Computed values

A neutral C vacancy in Ti3AlC (Pm-3m) (40-atom cell) was studied in r2SCAN, where its electronic density of states near the Fermi level (within about 0.4 eV) equals 0.700 states/eV per atom.

Within optB88-vdW, cubic NiCuSi (F-43m, #216) is found to have an electronic density of states near the Fermi level (within about 0.4 eV) of 0.466 states/eV per atom.

In the lab, Pb (P63/mmc) shows a volume of 29.31 Å³/atom (diffraction). hcp metallic lead (P6_3/mmc, #194) was studied in WC, where its volume per atom equals 30.6 Å^3/atom.

Germanium replacing gallium (site 4 of 4) in trigonal ordered GaSe0.5S0.5 (P3m1, #156) (1 out of 16) was studied in PBE+D3 (remark: doubtful: it includes the strain energy of another functional's geometry), where its substitution energy E_sub equals 1.70 eV.

orthorhombic ordered W0.75Mo0.25(010) (Immm, #71) (slab thickness = 6.7 Å) was studied in r2SCAN, where its E_vac − EF equals 4.88 eV.

Within PET-MAD-S 1.6 (machine-learned potential), W2MoSi6 (C222) is found to have a bulk modulus B of 201 GPa.

As measured, TaS2 (P-3m1) has a work function of 5.2 eV. Within r2SCAN, a free-standing 2D crystal of 1T-tantalum(IV) sulfide (P-3m1, #164) (1-layer slab) is found to have an E_vac − EF of 5.15 eV.

rhombohedral Pb2SnCd2S5(11-20) (R3m, #160) (slab thickness = 4.0 Å) was studied in PBEsol, where its ionization potential (IP) equals 5.12 eV.